Calculated properties

C2 Fe3 [Pnma] by PBE -> magnetic moment 0.79 μB/atom
B1 Fe4 Mo1 Si1 [Cmc21] by PBE -> magnetic moment 0.93 μB/atom
Al2 C4 Cr3 Ti3 [P-3m1], constrained to the Ti3Ta3Al2C4 lattice by r2SCAN -> magnetic moment 0.53 μB/atom
CoAg [R-3m], spins ferromagnetic by PBEsol -> magnetic moment 0.84 μB/atom
Nb1 O6 Ru1 Sr2 [P4/mmm] by PBEsol -> magnetic moment 0.11 μB/atom
As1 Ba1 Cl1 Mn1 [Cm], +2.4% biaxial strain parallel to (001) by LDA -> magnetic moment 0.00 μB/atom
Mn2Fe3 [Fmmm], +2.4% uniaxial strain along [010] by PBEsol -> magnetic moment 1.61 μB/atom
Fe3 Li3 O8 Pd1 [R-3m] by r2SCAN -> magnetic moment 1.00 μB/atom
cubic perovskite LaCrO3, constrained to the LaVO3 lattice by r2SCAN -> magnetic moment 0.60 μB/atom
Co3 Ge2 Nb3 Si1 [P-6] by PBE (remark: doubtful) -> magnetic moment 0.08 μB/atom
Cu2ZnV3O8 [C2/m] by r2SCAN -> magnetic moment 0.08 μB/atom
Ge1 Ni1 O4 Sr1 [Pnma] by PBE+U -> magnetic moment 0.00 μB/atom
NiCrO4 [Cmcm], +1% uniaxial strain along [100] by PBE -> magnetic moment 0.33 μB/atom
B2 Cr1 Zr2 [P4/mbm], constrained to the Nb2CrB2 lattice by r2SCAN -> magnetic moment 0.30 μB/atom
Cr1 Cs1 P2 Se7 [C2], at p = 2 GPa by HSEsol -> magnetic moment 0.27 μB/atom
Nb1 O8 Ti1 V2 [Pmmm] by PBE -> magnetic moment 0.23 μB/atom
Co3 Fe2 Ni1 [Cm] by PBE -> magnetic moment 1.83 μB/atom
MnCl3 [R-3] by LDA -> magnetic moment 1.00 μB/atom
Mo1 Te4 V1 [P-6m2] by PBE -> magnetic moment 0.16 μB/atom
Co3NiSi2 [Amm2], on the lattice of Co3NiAl2 by PBE -> magnetic moment 0.46 μB/atom
Sr2FeTaO6 [P4/mmm], +4.5% shear strain between [100] and [001] by PBEsol -> magnetic moment 0.35 μB/atom
SnV3Ge4 [P-43m], on the lattice of SnSi3Ge4 by PBEsol -> magnetic moment 0.35 μB/atom
Fe1 Ni3 [Fm-3m] by r2SCAN -> magnetic moment 1.17 μB/atom [observed: Fe1 Ni3 (Pm-3m): saturation moment per atom 1.183 μB (magnetic induction)]
CrFeCo6Si8 [R3] by PBEsol -> magnetic moment 0.12 μB/atom
TiGa3O6 [R3] by vdW-DF-cx -> magnetic moment 0.09 μB/atom
S2 V1, 2D form, under an in-plane biaxial strain of +2% by PBE+U -> magnetic moment 0.33 μB/atom
F4 Li1 V1 [I41/a], ↑↓↑↓ spin stacking of (001) planes by revPBE -> magnetic moment 0.00 μB/atom
Co3 Fe2 Ni3 [P-4m2], ε_biax = -2.4% in the (001) plane, all other strains zero by PBE -> magnetic moment 1.46 μB/atom
Ag1 Fe1 Li1 Te2 [C2/m], at p = 1.5 GPa by LDA (remark: not the ground state) -> magnetic moment 0.62 μB/atom
PbBiFeTiO6 [Imm2], -0.5% biaxial strain in the (100) plane by LAK -> magnetic moment 0.50 μB/atom
Cr1 O4 Pb1 [Cmmm] by PBEsol -> magnetic moment 0.33 μB/atom
Fe1 La2 Mn1 O6 [Fm-3m] by PBE (remark: doubtful) -> magnetic moment 0.10 μB/atom